With ωB97M-V/SMD//B3LYP-D4, we obtain for Si-N bond breaking by HF2⁻(aq) in SiCN modeled as a Si(OH)3-NHCH3 cluster (3 extra explicit H2O, [etchant] = 1 M, associative pathway) (remark: this method missed its lab check; ωB97M-V's Si-N barriers are far below those from measured etch rates) a Gibbs energy barrier at 25 °C (largest rise from the reactants or any minimum reached first) of 22.0 kJ/mol, a log10 of the Eyring rate per bond in s⁻¹ (25 °C, 1 mol/L of etchant) of 8.9 and a log10 of the second-order Eyring rate constant per bond in L mol⁻¹ s⁻¹ (25 °C, dilute limit) of 9.0. With r2SCAN + a Boltzmann size-effect model, we obtain for CaNi2P2 [#139] ((100) single crystal, transport along [010], fully diffuse surface scattering (p = 0)) (remark: not checked against measurements; its bulk resistivity comes from a calculation that missed its lab check) a square-wire resistivity at 295 K (5 nm wide) of 48.3 μΩ cm, a square-wire resistivity at 295 K (10 nm wide) of 33.2 μΩ cm and a square-wire resistivity at 295 K (20 nm wide) of 25.4 μΩ cm. With rev-vdW-DF2, we obtain for the reaction Hf(N(CH3)2)3(NH2)* → Hf(N(CH3)2)3* + NH2* on Hf/N-terminated HfN(100) (remark: this method missed its lab check) an activation barrier from the adsorbed reactant of 1.23 eV. With r2SCAN ΔSCF on r2SCAN+rVV10 geometries, we obtain for an F atom (bonded to N; one of 3 alike) of intact adsorbed NF3 on bare NiSi(010), in the setting Pnma, whose b is the shortest axis (coverage 0.89 per nm²) (remark: its lab check passed, but had no case like this; the thin slab distorts; the surface is metastable, as it has a lower form; at best metastable, as a reacted form is lower) a core-level F 1s binding energy (from the Fermi level, calibrated to one measured line) of 686.48 eV. With rev-vdW-DF2, we obtain for the reaction NH3* + O* → NH2* + OH* on Al/Co-terminated CoAl(110) (remark: not checked against measurements) a reaction energy (each species adsorbed separately) of 0.23 eV. With transition-state theory on CCSD(T)//PBE0-D3(BJ) with Lindemann falloff, we obtain for the gas-phase reaction Ti(CH3)2Cp2 → Ti(CH2)Cp2 + CH4 (remark: the same calculation in ωB97M-V missed its lab check on main-group rates) a log10 of the rate constant in s⁻¹ (300 °C, in 100 Pa of N2) of 1.8. Calculations on Y_Mo in free-standing monolayer 2H-MoTe2 with DFT-HSE06 (remark: not checked against measurements) yield a formation energy when neutral (from hcp Y and bcc Mo) of -0.57 eV. With B3LYP-D4/C-PCM, we obtain for the aqueous oxidation of the Si-Si bond of Si(SiH3)(PH2)(OH)-SiH3 (a cluster model of silicon with phosphorus) by peracetic acid (3 extra explicit H2O, [etchant] = 1 M, multistep oxidation pathway) (remark: this method missed its lab check) a Gibbs energy rise at 25 °C (between the two points that set ωB97M-V's barrier) of 77.7 kJ/mol. Calculations on Cu3Ti-type Cu3Sn (axes labelled so that a is shorter than b) with DFT-r2SCAN yield a lattice constant a of 4.2833 Å, a lattice constant b of 5.4686 Å and a lattice constant c of 4.7876 Å. As measured, it has a = 4.32, b = 5.49, c = 4.74 Å (diffraction, on the paper's own axes). Calculations on H on O's site in wurtzite BeO [P63mc] (charge +1, no free-carrier scattering, 1e20 defects/cm³, averaged over directions) with r2SCAN + T-matrix and Boltzmann transport (remark: this method missed its lab check on dopants that give free carriers; the defect's scattering is probably a little low) yield a lattice thermal conductivity at 300 K (free paths limited by boundaries to 20 nm) of 43.8 W/(m K), a lattice thermal conductivity at 300 K (free paths limited by boundaries to 100 nm) of 94.0 W/(m K) and a lattice thermal conductivity at 300 K (free paths limited by boundaries to 1000 nm) of 151 W/(m K). Calculations on an O vacancy near the interface of nitrided SiO2 on the polar faces of 4H-SiC (1.5 Å into the amorphous SiO2 from interface 2, the C face, (000-1), of 4H-SiC against nitrided SiO2, at a site bonded to 2 Si) with TASK (remark: one site in one model; shallow levels aren't counted) yield a stable charge with the Fermi level at the VBM of 4H-SiC of 2 e and a stable charge with the Fermi level at the CBM of 4H-SiC of 0.00 e. With DFT-r2SCAN, we obtain for Zr on Si's site next to interstitial Li in α-quartz SiO2 [P3221] (charge +1, atom: Li with 4 O at 1.97 to 1.99 Å and 1 Si at 2.59 Å, part of the defect) a Bader charge of Li (ground state) of 0.87 e.